Calculated properties

According to GLLB-SC, cubic AlN (F$\bar{4}$3m, cubic) (-1% biaxial strain parallel to (111)) has a calculated minimum direct band gap of 6.263 eV. Experiment gives AlN (F-43m) a smallest direct gap of 5.93 eV (film, spectroscopic ellipsometry).

According to DFT-PBE, ZrAl2Sn (Pmm2) (+1% uniaxial strain along [100]) has an average volume per atom of 20.3 Å^3/atom.

At the DFT (r2SCAN) level, Ag2Cu3Al3 (C2/m) (at 4 GPa) shows a calculated band gap of 0.00 eV.

At the PET-MAD-S 1.6 (machine-learned potential) level, AlCuAgPt (Pmmm, orthorhombic) (remark: without LO-TO splitting) shows a highest optical phonon frequency at Γ of 245 1/cm.

At the DFT-PBE level, Ba$_2$Mn$_2$Sb$_3$Bi (Immm, orthorhombic) shows a magnetic moment per atom of 0.00 μB/atom.

According to rev-vdW-DF2, SnGe$_7$S$_2$Se$_6$ (Pm, monoclinic) (+0.8% biaxial strain parallel to (001)) has an average volume per atom of 23.7 Å^3/atom.

At the non-SCC DFTB (tight binding) level, β-Si$_3$N$_4$ (P6$_3$/m, hexagonal) (remark: without LO-TO splitting) shows a highest optical phonon frequency at Γ of 1150 1/cm. In the lab, it shows a highest zone-centre phonon of 1047 cm⁻¹ (Raman).

At the MACE-MPA-0+D3(BJ) (machine-learned potential) level, HfSi2GeO8 (P2/m) shows an E$_f$ of -2.78 eV per atom.